{"formula": "ordered Mg₀.₅Cd₀.₅Te", "sg": "#115", "xc": "B3PW91", "calculated energy band gap [eV]": 2.59}
{"formula": "KCuF₂", "sg": "#122", "xc": "MS1", "calculated energy band gap [eV]": 0.16}
{"formula": "L21 Co₂MnGa", "case": "[111] axis strained by +4.5%, remaining dimensions unchanged", "xc": "hybrid DFT (HSE06)", "calculated energy band gap [eV]": 0.00, "experiment": "unstrained Co2MnGa (Fm-3m): band gap = 0 eV (a metal, no gap)"}
{"formula": "FrBe₂BO₃F₂", "sg": "#155", "case": "biaxially strained by +2% in the (0001) plane", "xc": "rSCAN", "calculated energy band gap [eV]": 6.21}